Simulation summary

DFT (r2SCAN) predicts that Ba4TiSn2RuO12 (R-3m) has a magnetic moment per atom of 0.1 Bohr magnetons per atom.
r2SCAN+rVV10 gives CrSiO3 (#51) (ferromagnetic alignment) a magnetic moment per atom of 0.8 Bohr magnetons per atom.
PBEsol+SOC gives HfCo4Zn2Ge (P4/mmm) (on the lattice of HfRu4Zn2Ge) a magnetic moment per atom of 0.0 Bohr magnetons per atom.
DFT (PBEsol) gives Pt3Co7Fe2 (#8) (-3% biaxial strain in (001), no Poisson relaxation) a magnetic moment per atom of 1.4 Bohr magnetons per atom.
PBEsol+SOC gives BaYFeNiO5 (P4mm) (remark: doubtful) a magnetic moment per atom of 0.3 Bohr magnetons per atom.
MS-PBEl gives D022 Pt3V (ε_biax = +2.4% in the (001) plane) a magnetic moment per atom of 0.2 Bohr magnetons per atom. In experiments on unstrained Pt3V (I4/mmm), the saturation moment per atom is 0.025 μB (4.2 K, high-field magnetization to 150 kOe).
vdW-DF gives pyrochlore Lu2V2O7 (Fd-3m) (spins ferromagnetic) a magnetic moment per atom of 0.2 Bohr magnetons per atom. When Lu2V2O7 (pyrochlore, Fd-3m) is measured, the saturation moment per atom is 0.169 μB (4.2 K).
MVS gives NpB2Ge (#166) a magnetic moment per atom of 0.8 Bohr magnetons per atom.
DFT (r2SCAN) gives CoNiCu3 (Fmm2) (I4mm order) a magnetic moment per atom of 0.5 Bohr magnetons per atom.
DFT (r2SCAN) gives Cu2Ni9Fe (#123) (+2.4% [001] uniaxial strain) a magnetic moment per atom of 0.7 Bohr magnetons per atom.
DFT (LDA) gives CoRh2Ge (#139) (using the Rh2CoSn cell parameters) a magnetic moment per atom of 0.6 Bohr magnetons per atom.
PBEsol+SOC gives MgMnBr6 (P312) a magnetic moment per atom of 0.4 Bohr magnetons per atom.